triclinic NbTe2Br2 in P-1, biaxial ε_∥ = +1.5%, (001) plane by TASK → theoretical smallest direct gap 0.890 eV
orthorhombic Ga2Al4Sb3As3 in Pmm2 by GGA-PBEsol → theoretical smallest direct gap 0.681 eV
Al3PAs2 in I-4m2, +2% biaxial strain in the (001) plane by M05-2X → theoretical smallest direct gap 4.398 eV
monoclinic InAl3AsSb3 in Cm, 2 GPa by GW (G0W0@HSE06) → theoretical smallest direct gap 1.392 eV
triclinic Ba2AsP7 in P1 by GW (G0W0@PBE) → theoretical smallest direct gap 1.354 eV
orthorhombic K2PtS2 in Cmc2_1, 3 GPa by HSE → theoretical smallest direct gap 2.979 eV
SiGe in Pmma by r²SCAN → theoretical smallest direct gap 0.796 eV
orthorhombic Sc5Ga3N8 in Pmmm by HSE → theoretical smallest direct gap 1.798 eV
cubic CdSe in Fm-3m by HSE12 → theoretical smallest direct gap 2.115 eV [observed: CdSe (hexagonal, P63mc): band gap 1.74 eV]
orthorhombic InGa3N4 in Amm2, biaxial ε_∥ = +2%, (001) plane by HSE → theoretical smallest direct gap 1.920 eV [observed: InGa3N4 (alloy, P63mc): band gap 2.55 eV (film, 105 nm, 295 K, optical transmission)]
TiO2-B by HSE → theoretical smallest direct gap 4.549 eV [observed: TiO2 (anatase, I41/amd): smallest direct gap 3.5 eV]
monoclinic Zr2PbGeS6Se2 in Cm, 4.5 GPa by rVV10 → theoretical smallest direct gap 0.730 eV
wurtzite ZnSe in P6_3mc, (11-20) in-plane biaxial strain of +2%, no out-of-plane cell relaxation by HSE → theoretical smallest direct gap 2.212 eV [observed: unstrained ZnSe (wurtzite, P63mc): band gap 2.8 eV]
In5P3Sb2 in I-4m2 by HSE → theoretical smallest direct gap 0.520 eV
SrBaAgBi in F-43m, on the lattice of SrCaAgBi by HSE12s (remark: doubtful: the gap is so narrow that the bands may be crossed or inverted) → theoretical smallest direct gap 0.614 eV
cubic ZrSi in F-43m by MS2 → theoretical smallest direct gap 0.230 eV